First-principles data

Crystal & Space group & Theory & Maximum local magnetic moment [μB] & Saturation magnetic polarisation J_s [T] & FM stabilisation energy against the most favourable competing order [meV per magnetic atom] & expt. \\
\hline
Tl2RuBr6 & #12 & r²SCAN & 1.36 & 0.00 & -53 & - \\
Ba2CrCl6 & #2 & r2SCAN+rVV10 & 3.36 & 0.00 & -3 & - \\
Mn2Mo3O8 & #160 & r2SCAN+U & 4.19 & 0.00 & -22 & Mn2Mo3O8 (P63mc): ordered moment = 4.2 μB (for Mn, with the two Mn sites' moments constrained to be equal, at 2 K, by neutron diffraction, on a powder) \\
Re(PO4)F & #2 & r2SCAN+rVV10 & 1.43 & 0.00 & -23 & - \\